Calculations on HfNb2WN2 in P4mm with DFT-PBEsol yield a c-axis resistivity scaling figure of merit (ρ<sub>0λ</sub>) of 26.61 10⁻¹⁶ Ω m². With DFT-r2SCAN, we obtain for ordered Hf<sub>0.5</sub>Ti<sub>0.5</sub>O<sub>2</sub> in P2<sub>1</sub> a shortest center-to-vertex distance in the O coordination polyhedron of 1.884 Å and a longest O–X distance (X = first-shell neighbor) of 2.210 Å. Calculations on CuHf<sub>2</sub>Ni in Amm2 (+0.5% (001) biaxial strain) with DFT-PBEsol yield a longest Cu–X distance (X = first-shell neighbor) of 2.720 Å. Calculations on platinum diphosphide in C2/c with DFT-PBE yield a volume of 17.1 Å^3/atom. Measurements on PtP2 (Pa-3) find a volume of 15.40 Å³/atom (diffraction). With DFT-PBE, we obtain for AlB2-type titanium diboride in P6/mmm a volume of 8.5 Å^3/atom. When it is measured, the volume is 8.59 Å³/atom (diffraction). With DFT-r2SCAN, we obtain for CrN<sub>3</sub>Ti<sub>2</sub> in C2/m a magnetic moment per atom of 0.24 μB per atom. Calculations on Ge<sub>2</sub>NbNiSi<sub>2</sub> in C2 with DFT-PBE yield a density of electronic states g(E) within roughly 0.2 eV on either side of the Fermi level of 0.605 states/eV per atom. With DFT-PBE, we obtain for AuSScSe in R3m a volume of 20.7 Å^3/atom. Calculations on Si<sub>6</sub>Sn<sub>5</sub> in C2/c (P = 2 GPa) with DFT-PBEsol yield a volume of 20.7 Å^3/atom. Calculations on Zn3Ga in Immm (+2% biaxial strain in the (001) plane) with DFT-PBE yield a longest Ga–X distance (X = first-shell neighbor) of 2.893 Å and an out-of-plane strain normal to (001) of -2.661 %. Calculations on cotunnite HfO2 in Pnma (+1% biaxial strain in the (010) plane) with DFT-PBE yield a volume of 10.1 Å^3/atom. Experiment gives unstrained HfO2 (P21/c) a volume of 11.53 Å³/atom (diffraction). Calculations on 2H-BaMnO3 in P63/mmc (-0.75% biaxial strain in the (0001) plane) with MACE-MPA-0 (machine-learned potential) yield a strain energy per atom of 1.085 meV/atom and a half-trace of the in-plane stress tensor (compression negative) of -1.637 GPa. With DFT-PBE, we obtain for a 2D slab of NbReS<sub>4</sub> (+0.8% equibiaxial in-plane strain) an average nearest-neighbor distance of 2.416 Å, a thickness d from the bottommost to the topmost atom of 3.179 Å, a shortest center-to-vertex distance in the Nb coordination polyhedron of 2.457 Å and a longest Nb–X distance (X = first-shell neighbor) of 2.470 Å. Calculations on zinc pyroarsenate in C2/m with CHGNet 0.3.0 (machine-learned potential) yield a volume of 12.4 Å^3/atom. Experimentally, Zn2As2O7 (C2/c) has a volume of 12.13 Å³/atom (240 K, diffraction). With DFT-PBEsol, we obtain for AgAuCd<sub>2</sub> in Fm-3m (at the lattice parameters of AuAgZn<sub>2</sub>) a density of electronic states g(E) within roughly 0.2 eV on either side of the Fermi level of 0.214 states/eV per atom, a mean Fermi speed of 15.60 10⁵ m/s, a polycrystalline shear modulus in the Voigt-Reuss-Hill approximation of 42.05 GPa, a Young's modulus E in the Hill approximation of 120.0 GPa, an elastic stiffness c11 of 274.7 GPa and an elastic stiffness c12 of 269.5 GPa. With DFT (LDA), we obtain for bismuth monotelluride in P6<sub>3</sub>/mmc (remark: doubtful: it includes the strain energy of another functional's geometry) an E<sub>form</sub> of 0.18 eV per atom. When BiTe (P-3m1) is measured, the formation enthalpy is -34 kJ/mol (298 K, EMF of concentration cells). Calculations on Al<sub>6</sub>RhRu<sub>2</sub> in C2/m (P = 15 GPa) with optB88-vdW yield a volume of 15.7 Å^3/atom. Calculations on Ge2 Hf1 Nb1 O6 in I4mm (under an applied pressure of 6 GPa) with DFT-r2SCAN yield a theoretical VBM–CBM gap of 0.00 eV. With DFT-r2SCAN, we obtain for ordered Hf<sub>0.5</sub>Zr<sub>0.5</sub>GeO<sub>4</sub> in P2 a lattice parameter a of 4.648 Å, a unit-cell parameter b of 5.513 Å, a c lattice constant of 5.028 Å, a density of 6.999 g cm⁻³, an average nearest-neighbor distance of 1.913 Å and a β (conventional cell) of 90.58 degrees. Calculations on B1 gallium nitride with DFT-PBEsol yield a volume of 9.4 Å^3/atom. Measurements on GaN (P63mc) find a volume of 11.52 Å³/atom (diffraction). Calculations on Si<sub>8</sub>TaW<sub>3</sub> in C2/m (+2% axial strain in the [100] direction) with PET-MAD-S 1.6 (machine-learned potential) yield a volume of 13.7 Å^3/atom. Calculations on AuCoIn in P6<sub>3</sub>/mmc with MACE-MPA-0 (machine-learned potential) yield a volume of 16.4 Å^3/atom. Calculations on A15 PdV<sub>3</sub> in Pm-3n with DFT-PBE yield an E<sub>form</sub> of -0.14 eV per atom. Calculations on indium in P6<sub>3</sub>/mmc (starting from the P63/mmc structure) with PW91 yield a theoretical VBM–CBM gap of 0.00 eV. In experiments on In (I4/mmm), the band gap is 0 eV (a metal, no gap). Calculations on Ru<sub>2</sub>TaTi in P4/mmm (uniaxial ε_[001] = +2%, ε<sub>⊥</sub> = 0) with DFT-PBE yield a wavenumber of the lowest-lying optical phonon at the Brillouin zone centre (negative if imaginary) of 107.3 cm-1. With r2SCAN+rVV10, we obtain for ordered SnWS<sub>3.5</sub>Se<sub>0.5</sub> in Pm a density of electronic states g(E) within roughly 0.4 eV on either side of the Fermi level of 0.316 states/eV per atom. With DFT-PBE, we obtain for Al<sub>5</sub>InO<sub>12</sub>W in P1 (+1% (001) biaxial strain) a volume of 10.0 Å^3/atom. Calculations on cobalt(II) bromide in P-3m1 (ferromagnetic (0001) planes stacked antiferromagnetically) with rev-vdW-DF2 yield a volume of 23.4 Å^3/atom. Calculations on TlBi in R-3m with DFT-r2SCAN yield a density of electronic states g(E) within roughly 0.2 eV on either side of the Fermi level of 0.556 states/eV per atom. Calculations on a 2D slab of As<sub>4</sub>Bi<sub>2</sub>Se<sub>6</sub>Te<sub>3</sub> with DFT-PBE yield an E<sub>form</sub> of -0.11 eV per atom. Calculations on orthorhombic tridymite (silica) in C222<sub>1</sub> (+0.8% axial strain in the [100] direction) with DFT-PBE yield a volume of 15.9 Å^3/atom. In experiments on unstrained SiO2 (C2221), the volume is 15.08 Å³/atom (diffraction). Calculations on Ba2YZn4O8 in Cmmm with DFT-r2SCAN (remark: doubtful: the average over energy may be far from the value at the Fermi level itself, and can even change the other way) yield a density of electronic states g(E) within roughly 0.4 eV on either side of the Fermi level of 0.206 states/eV per atom.